DFT results

Crystal, Space group, System, lab value, Theory, Remark, ω_max(Γ) [cm^-1]
ZrGeO4, P-4m2, -, "ZrGeO4 (I41/a): highest zone-centre phonon 802 cm⁻¹ (powder, Raman spectroscopy)", GGA-PBEsol, without LO-TO splitting, 704
β-PtAl, -, -, -, r²SCAN, without LO-TO splitting, 225
ordered AlP0.5As0.5, R3m, -, -, r²SCAN, without LO-TO splitting, 421
AlBN2, R3m, [0001] axis strained uniaxially by +1%, -, GGA-PBEsol, without LO-TO splitting, 1002
ThHg2, P63/mmc, -, -, GGA-PBEsol, without LO-TO splitting, 135
Ga3Li, Pm-3m, -, -, r²SCAN, without LO-TO splitting, 319
AlCu, P-6m2, "(0001) biaxial strain, ε = +0.8%", -, EAM (force field), doubtful: it relaxed to a cell whose proportions differ from the given one's by over 8%; without LO-TO splitting, 288
CuPt-ordered In0.5Ga0.5Sb, -, -, -, GGA-PBE, without LO-TO splitting, 199
Ru5Ni3Ge4, Pmm2, -, -, SevenNet-l3i5 (machine-learned potential), without LO-TO splitting, 307
ordered GaTe0.5Se0.5, P63mc, "(0001) biaxial strain, ε = -1.5%", -, PET-MAD-S 1.6+D3(BJ) (machine-learned potential), without LO-TO splitting, 302
iron(II) bromide, -, nanosheet, -, PET-OMat-S (machine-learned potential), without LO-TO splitting, 222
Na2NiO2, I4/mmm, -, -, AM05, without LO-TO splitting, 833